Simulation summary

When NaBH4 (space group P42/nmc) (started as P42/nmc) is calculated with PBEsol, the calculated band gap E_g is 6.00 eV.

We ran HSE06 on Ba2ZrTiO6 (space group Pmm2, No. 25) and found that its calculated band gap E_g is 3.86 eV. Experiment gives Ba2ZrTiO6 (alloy, Pm-3m) a band gap of 3.3 eV (diffuse reflectance).

We ran r²SCAN+D3(BJ) on GeSnS3Se (space group P3m1) and found that its V/N is 22.1 Å3/atom.

When NaI (space group I41/amd) is calculated with HSE06@PBE, the calculated band gap E_g is 3.49 eV. In experiments on NaI (Fm-3m), the band gap is 5.9 eV (at an uncertain temperature).